monoclinic Mg₇Si₄O₁₄(OH)₂ (space group C2)
functional: RPBE
cell volume per atom: 10.0 Å3/atom
measured: Mg7Si4O14(OH)2 (Pmma): volume = 9.28 Å³/atom (diffraction)

gamma-CuTi-type ZrAg
functional: r²SCAN+rVV10
cell volume per atom: 19.8 Å3/atom
measured: volume = 19.85 Å³/atom (diffraction)